Crystal & Space group & System & Functional & Remark & Result & expt. \\
\hline
AgNCO & #11 & substitutional Pd impurity at the Ag site, on 1 of 8 sublattice sites & HSE06 & doubtful & calculated widest gap near the Fermi level 2.097 eV & - \\
Cs₂NaCoF₆ & #166 & - & r2SCAN & doubtful: two programs disagree under PBEsol & calculated widest gap near the Fermi level 1.760 eV & - \\
Mg₄STe₃ & #25 & - & PBEsol & - & calculated widest gap near the Fermi level 1.746 eV; calculated gap between filled and empty levels 1.746 eV & - \\
Ba2ScSbO6 & Fm-3m & Bi substituting for Sb, 1 in 4 & HISS & - & calculated widest gap near the Fermi level 4.310 eV; calculated gap between filled and empty levels 4.310 eV & undoped Ba2ScSbO6 (Fm-3m): band gap 4.2 eV (powder, diffuse reflectance) \\
CaH₄SeO₆ & #15 & neutral O monovacancy (next to 2 H), 24 atoms/cell & HSE06 & - & calculated widest gap near the Fermi level 6.568 eV; calculated gap between filled and empty levels 6.568 eV & - \\
Mn₄SnO₈ & #12 & substitutional P impurity at the O site (site 2 of 3), on 1 of 16 sublattice sites & PBE0 & not the ground state & calculated widest gap near the Fermi level 2.701 eV; calculated gap between filled and empty levels 2.701 eV; net spin moment of the cell 33 μB; largest spin moment on one atom 4.412 μB & - \\
Sr₂H₃B₅O₁₁ & #5 & - & M05 & - & calculated widest gap near the Fermi level 8.412 eV; calculated gap between filled and empty levels 8.412 eV & - \\
Ag2VAsO6 & P-1 & K substituting for Ag (3-fold site), 1 in 8 & DD-RSH-CAM & - & calculated widest gap near the Fermi level 3.897 eV; calculated gap between filled and empty levels 3.897 eV & - \\
InGa₆P₇ & #146 & substitutional Al impurity at the Ga site (site 1 of 2), dopant: Al, 16.7% & HSE06 & - & calculated widest gap near the Fermi level 2.310 eV; calculated gap between filled and empty levels 2.310 eV & - \\
zircon-type ZrSiO₄ & - & substitutional C impurity at the Si site, dopant: C, 25% & r2SCAN0 & - & calculated widest gap near the Fermi level 7.133 eV; calculated gap between filled and empty levels 7.133 eV & undoped ZrSiO4 (body-centred tetragonal, I41/amd): band gap 6.5 eV (approximate) \\
KScSe2 & R-3m & - & RS-DDH & - & calculated widest gap near the Fermi level 2.666 eV; calculated gap between filled and empty levels 2.666 eV & - \\
Mg₃HgZn₄Te₈ & #156 & - & OFR2 & - & calculated widest gap near the Fermi level 0.792 eV; calculated gap between filled and empty levels 0.792 eV & - \\